Simulation summary

HSEsol gives BiSb3Te6 [Pm] a theoretical energy band gap of 0.2 eV. Experimentally, BiSb3Te6 (alloy, R-3m) has a band gap of 0.17 eV (FTIR absorption edge).
r2SCAN+D3(BJ)-ATM predicts that Ge substituting for Al (site 1 of 2) in Al2TaNbO8 [Cm] (1 in 6) (remark: doubtful: it includes the strain energy of another functional's geometry) has a substitution energy E$_{sub}$ of 5.8 eV.
PBE predicts that the (110) facet of WGeSi [I4mm] (7.0 Å film) has an average distance from each atom to its closest neighbor of 2.552 Å, a film thickness measured between the outermost atomic centers of 5.126 Å and a minimum atomic pair distance r$_{min}$ of 2.498 Å.
SevenNet-l3i5 (machine-learned potential) predicts that GaTlPAs [R3m] has a mean atomic volume of 26 Å3/atom.
PBEsol gives a (100)-oriented film of TiSi (about 10 Å thick, with Al for the outermost Si) a DOS within ~0.2 eV of E$_F$ of 0.682 states/eV per atom.
PET-MAD-S 1.6+D3(BJ) (machine-learned potential) gives Mg$_2$Ag$_4$Ge$_2$Te$_5$S$_3$ [P1] a mean atomic volume of 27 Å3/atom.
LDA predicts that Zn$_3$LiAg$_4$ [Im$\bar{3}$m] (remark: doubtful: it includes the strain energy of another functional's geometry) has an alloy formation enthalpy from the Pm$\bar{3}$m parent compounds AgZn and AgLi of -38.09 meV per atom.
PET-OMat-S+D3(BJ) (machine-learned potential) predicts that arsenic on the sulfur site (AsS) (site 3 of 3) in SnSSe [P3m1] (1 in 12) has a substitution energy E$_{sub}$ of 1.6 eV.
LDA predicts that the (10$\bar{1}$0) facet of PtScMgSi [P6$_3$mc] (7.5 Å film) has a DOS within ~0.2 eV of E$_F$ of 0.446 states/eV per atom.
PBEsol gives ZrHf$_3$Si$_4$C$_8$ [Cm] a conduction-band effective mass of 0.62 m0.
PBE gives the (010) facet of Sb$_2$SeTe$_2$ [Pm] (6.3 Å film) an average distance from each atom to its closest neighbor of 2.758 Å, a film thickness measured between the outermost atomic centers of 4.753 Å and a minimum atomic pair distance r$_{min}$ of 2.608 Å.
PW91 gives the (110) facet of NbTaHfC$_3$ [I4mm] (9.1 Å film) a work function φ of 3.5 eV.
PW91 predicts that the (10$\bar{1}$0) facet of hcp Al (7.4 Å film) (remark: doubtful) has a DOS within ~0.2 eV of E$_F$ of 0.419 states/eV per atom.
PBE predicts that the (11$\bar{2}$0) facet of ZrHf$_2$Lu [P$\bar{6}$m2] (8.1 Å film) has a work function φ of 3.1 eV.
LDA predicts that P substituting for C in C [Fd-3m] (1 in 54) (remark: doubtful) has a total spin moment m$_s$ of the cell of 0.000 μB and a largest atomic spin magnetic moment of 0.000 μB.
LDA gives the (110) facet of GaSb (12.8 Å film) an average distance from each atom to its closest neighbor of 2.609 Å, a film thickness measured between the outermost atomic centers of 11.23 Å and a minimum atomic pair distance r$_{min}$ of 2.593 Å.
LDA predicts that Mg$_2$Ag [P6$_3$/mmc] has a theoretical energy band gap of 0.0 eV.
LDA+U gives SnCuO$_2$ [P4mm] (remark: doubtful) a DOS within ~0.2 eV of E$_F$ of 0.382 states/eV per atom.
SevenNet-0 (machine-learned potential) predicts that HfO9Si3Sr [P-6c2] has a formation energy of -3.1 eV per atom.
AM05 gives Al$_2$Ga$_2$InSbAs$_4$ [Cm] (remark: doubtful: it includes the strain energy of another functional's geometry) an alloy formation enthalpy from the Cm parent compounds InGa$_2$Al$_2$Sb$_5$ and InGa$_2$Al$_2$As$_5$ of 14.12 meV per atom.
PBE predicts that the (001) facet of ordered Mg$_{0.5}$Zn$_{0.5}$O [I4$_1$/amd] (8.6 Å film) has an average distance from each atom to its closest neighbor of 2.122 Å, a film thickness measured between the outermost atomic centers of 6.599 Å and a minimum atomic pair distance r$_{min}$ of 2.091 Å.
PBEsol predicts that calcium on the yttrium site (CaY) (site 1 of 3) in Y$_3$LaO$_6$ [P3m1] (1 in 12) (remark: doubtful: the moment doesn't fit the electron count, so bands are partly filled on this k-mesh) has a theoretical width of the largest electronic gap close to E$_F$ of 4.086 eV and a theoretical E$_{gap}$ (HOMO-LUMO) of 0.000 eV.
HSE06@PBE predicts that GaNbO4 [Cmmm] has a theoretical energy band gap of 3.5 eV.
PBE predicts that Pb substituting for Sb in Hf3Sb [P63/mmc] (1 in 6) has a substitution energy E$_{sub}$ of 0.9 eV.